DFT results

## trigonal Hf₂SnS₅Se in P3m1, trigonal
r2SCAN+D3(BJ) results
remark: without LO-TO splitting
highest phonon wavenumber at q = 0 (without LO–TO splitting): 359 cm^-1

## rhombohedral ZnAl₄Sb₄S in R3m, rhombohedral
GGA-PBEsol results
wavenumber of the lowest-lying optical phonon at the Brillouin zone centre (negative if imaginary): 36.84 cm^-1

## monoclinic Sr₂ZnCdO₂Se₂ in Cm, monoclinic
BEEF-vdW results
directional harmonic mean hole mass ⟨1/m_h*⟩⁻¹: 0.441 mₑ

## orthorhombic BaAuAgGe₂ in F222, orthorhombic
HSE results
DOS within ~0.4 eV of E_F: 0.323 states/eV per atom

## trigonal B₆Sb₅P in P31m, trigonal, [112̄0]–[0001] shear strain: +3%
GGA-PBEsol results
remark: doubtful
average high-frequency dielectric constant: 11.23
direction-averaged n(0): 3.351

## rhombohedral LiRhF₆ in R3̄, rhombohedral
r²SCAN results
mass density: 3.901 g cm⁻³
⟨d_NN⟩: 1.885 angstrom
length of lattice vector c: 13.48 angstrom
Li-site bond length averaged over the 6 nearest neighbours: 2.004 angstrom
measured: a = 5.02, c = 13.559 Å (299 K, synchrotron powder XRD)

## monoclinic Cd₃Hg₂Se₃Te₂ in Cm, monoclinic
r²SCAN results
wavenumber of the lowest-lying optical phonon at the Brillouin zone centre (negative if imaginary): 17.78 cm^-1

## hexagonal ZrNiGe in P6̄2m, hexagonal
GGA-PBEsol results
DOS within ~0.2 eV of E_F: 0.544 states/eV per atom
Hill-averaged shear modulus G_H: 75.57 GPa
Young's modulus (Voigt–Reuss–Hill average): 196.7 GPa
C11: 232.9 GPa
C12: 125.2 GPa
C13: 128.2 GPa